Simulation summary

Calculations on hexagonal lanthanum oxide (uniaxially strained by +0.75% along [1$\bar{1}$00]) with r2SCAN meta-GGA yield a computed direct band gap of 4.347 eV. Experimentally, La2O3 (C-form, Ia-3) has an optical gap of 5.6 eV (film, onset of strong absorption, UV absorption edge).

Calculations on CZTS [I$\bar{4}$2m] with PET-OMAD-S (machine-learned potential) yield a formation energy of -0.49 eV per atom. In the lab, Cu2ZnSnS4 (I-4) shows a formation enthalpy of -468 kJ/mol (at 298 K, by reaction calorimetry from simple sulphides).

With DFT (PBEsol), we obtain for Rb$_3$RhH$_6$ [Fm$\bar{3}$m] (uniaxially strained by -0.8% along [110]) an ε(0) of 8.2.

With DFT (PBEsol), we obtain for MoNi3 [I4/mmm] (on the lattice of MoPt3) a lowest q = 0 optical phonon frequency ν$_{opt}$ (minus sign if imaginary) of -38.34 cm⁻¹.

Calculations on Mg$_2$HgPb [Fm$\bar{3}$m] with vdW-DF2 yield a formation energy of -0.01 eV per atom.

With PET-OMat-S+D3(BJ) (machine-learned potential), we obtain for ordered HgS$_{0.375}$Se$_{0.625}$ [R3m] a formation energy of -0.16 eV per atom.

With rigid-ion Morse (force field), we obtain for CaMnSi$_2$O$_6$ [R$\bar{3}$] (uniaxially strained by -1% along [11$\bar{2}$0]) a cell volume per atom of 12.2 Å^3/atom. When unstrained CaMnSi2O6 (C2/c) is measured, the volume is 11.48 Å³/atom (diffraction).

With HSE06 hybrid DFT, we obtain for AlB2-type YB2 [P6/mmm] a DOS near E$_F$ (about ±0.4 eV) of 0.241 states/eV per atom.

Calculations on Ca$_2$PdPtH$_8$ [C2/m] with AM05 yield a cell volume per atom of 10.5 Å^3/atom.

Calculations on Sr4SnTe5 [R-3m] with SOGGA yield a formation energy of -1.38 eV per atom.

Calculations on IrAuSn$_4$ [P4/mmm] with DFT (PBEsol) yield a cell volume per atom of 22.9 Å^3/atom.

With HSE12, we obtain for In$_2$GaAs$_2$Sb [P3m1] (uniaxially strained by +1.6% along [0001], zero transverse strain) a computed bandgap energy of 0.00 eV.